Calculated properties

r2SCAN0 run on UO in Fm-3m finished: net spin moment = 1.16 μB per atom
r2SCANh run on CsInCl₃ in I4/m, #87, r2SCAN+rVV10 optimized structure finished: calculated minimum vertical gap between the valence and conduction bands = 2.73 eV [measured: optical gap = 3.0 eV (charge-ordered distorted double perovskite, 300 K, optical absorbance)]
BLYP run on CsGeI₃ in R3m, #160 (remark: it relaxed far from the starting structure) finished: V/N = 57.8 Å³/atom [measured: volume = 42.79 Å³/atom (293 K, diffraction)]
PBE run on FeTe₂O₅Br in P2₁/c, #14 finished: unit-cell edge length a = 13.648 Å, lattice parameter b = 6.693 Å, c-axis lattice parameter = 14.733 Å, crystallographic angle β = 108.15 °
PBE run on cryolite-type K₃YF₆ in P2₁/c, #14 (remark: the highest of several in any direction) finished: longitudinal optical phonon frequency at the Γ point = 445 cm⁻¹
optB88-vdW run on C40 VSi₂ finished: V/N = 12.9 Å³/atom [measured: volume = 12.82 Å³/atom (diffraction)]
HSE06+D3 run on Be₄B in P4/nmm, #129 finished: shear modulus (isotropic average) = 177 GPa, polycrystalline elastic modulus E = 382 GPa, orientation-averaged Poisson's ratio = 0.0798, second-order elastic constant C11 = 424 GPa, second-order elastic constant C12 = -20.7 GPa, second-order elastic constant C13 = 51.2 GPa [measured: shear modulus = 135 GPa (ceramic, contains BeO and BeB2 impurities, some porosity), Poisson's ratio = 0.094 (ceramic, 1.5% voids)]
AM05 run on orthorhombic NiSi in Pnma, #62 finished: unit-cell edge length a = 5.107 Å, lattice parameter b = 3.342 Å, c-axis lattice parameter = 5.506 Å [measured: a = 5.175, b = 3.332, c = 5.609 Å (diffraction, on the paper's own axes)]
vdW-DF3-opt2 run on alpha-CaB₄O₇ finished: V/N = 9.8 Å³/atom
vdW-DF3-opt2 run on bcc Ba finished: compression modulus = 10 GPa [measured: bulk modulus = 9.3 GPa (quoted experiment)]
r2SCAN+rVV10 run on aragonite-type SrCO₃ finished: unit-cell edge length a = 5.915 Å, lattice parameter b = 5.099 Å, c-axis lattice parameter = 8.399 Å [measured: a = 5.997, b = 5.09, c = 8.358 Å (diffraction, on the paper's own axes)]
r2SCAN run on L12 FePt₃ in Pm3̄m, #221 finished: atomization energy per atom = 5.73 eV atom⁻¹
HSE06+D3 run on MnP-type IrSi finished: V/N = 13.4 Å³/atom [measured: volume = 13.99 Å³/atom (diffraction)]
r2SCAN run on MgGa₂S₄ in C2/c, #15 finished: total (electronic + ionic) dielectric constant = 9.3
G0W0 from HSE06 run on CsBa₂SnS₄Cl in P2₁/c, #14, r2SCAN+rVV10 optimized structure finished: calculated minimum vertical gap between the valence and conduction bands = 4.70 eV
LAK run on CoP in Pnma, #62 finished: Co spin moment = 0.40 Bohr magnetons
LDA run on Sr(N₃)₂ in Fddd, #70 finished: unit-cell edge length a = 6.007 Å, lattice parameter b = 11.369 Å, c-axis lattice parameter = 11.301 Å [measured: a = 6.12, b = 11.546, c = 11.826 Å (single crystal, single-crystal X-ray diffraction, on the paper's own axes)]
r2SCAN0 run on hexagonal YAlO3 in P63/mmc, on the r2SCAN structure finished: calculated energy gap = 6.51 eV
PBE+D3 run on Cs₂NaBiCl₆ in Fm3̄m, #225 finished: unit-cell edge length a = 10.872 Å [measured: a = 10.839 Å (cubic double perovskite, single crystal, 300 K, X-ray diffraction)]
r2SCANh run on Ba3MgTa2O9 in P-3m1 finished: calculated minimum vertical gap between the valence and conduction bands = 4.92 eV
rVV10 run on AlB2-type ScB₂ in P6/mmm, #191 finished: compression modulus = 191 GPa [measured: bulk modulus = 196 GPa (powder, high-pressure X-ray diffraction)]
r2SCAN0 run on β-K2SO4-type Tl₂SeO₄ (remark: it relaxed far from the starting structure) finished: V/N = 19.1 Å³/atom [measured: volume = 18.84 Å³/atom (291 K, diffraction)]
HSE06 run on Pd3P2S8 in P-3m1 finished: V/N = 26.1 Å³/atom [measured: volume = 22.54 Å³/atom (diffraction)]
optB88-vdW run on Cr3Si-type Mo₃Si finished: second-order elastic constant C33 = 456 GPa, second-order elastic constant C44 = 103 GPa, second-order elastic constant C66 = 103 GPa [measured: C44 = 130 GPa (single crystal, nanoindentation)]
vdW-DF3-opt2 run on CsCl-type ZrRu finished: V/N = 17.1 Å³/atom [measured: volume = 17.21 Å³/atom (diffraction)]
vdW-DF2 run on GdPt in Pnma, #62 finished: formation energy from the elements = -1.42 eV atom⁻¹ [measured: formation enthalpy = -218.6 kJ/mol (powder, direct synthesis calorimetry)]
PBE+D3 run on EuIn₂As₂ in P6₃/mmc, #194 finished: net spin moment = 1.40 μB per atom [measured: saturation moment per atom = 1.4 μB (hexagonal, single crystal, in a saturating field, 5 K, SQUID magnetisation)]
HSE06 run on trirutile CoTa₂O₆ finished: formation energy from the elements = -2.66 eV atom⁻¹
r2SCAN-L run on V5Si3 in I4/mcm finished: formation energy from the elements = -0.54 eV atom⁻¹ [measured: formation enthalpy = -395 kJ/mol, or -0.512 eV/atom]
RPBE run on zircon-type YbPO₄ finished: Yb spin moment = 0.78 Bohr magnetons
rVV10 run on Pb₃(B₃O₇)(NO₃) in Pnma, #62 finished: unit-cell edge length a = 10.447 Å, lattice parameter b = 8.100 Å, c-axis lattice parameter = 11.124 Å [measured: a = 10.348, b = 7.891, c = 11.212 Å (293 K, diffraction, on the paper's own axes)]
PBE+D3 run on triclinic CuWO4 in P-1 finished: V/N = 11.3 Å³/atom [measured: volume = 11.10 Å³/atom (diffraction)]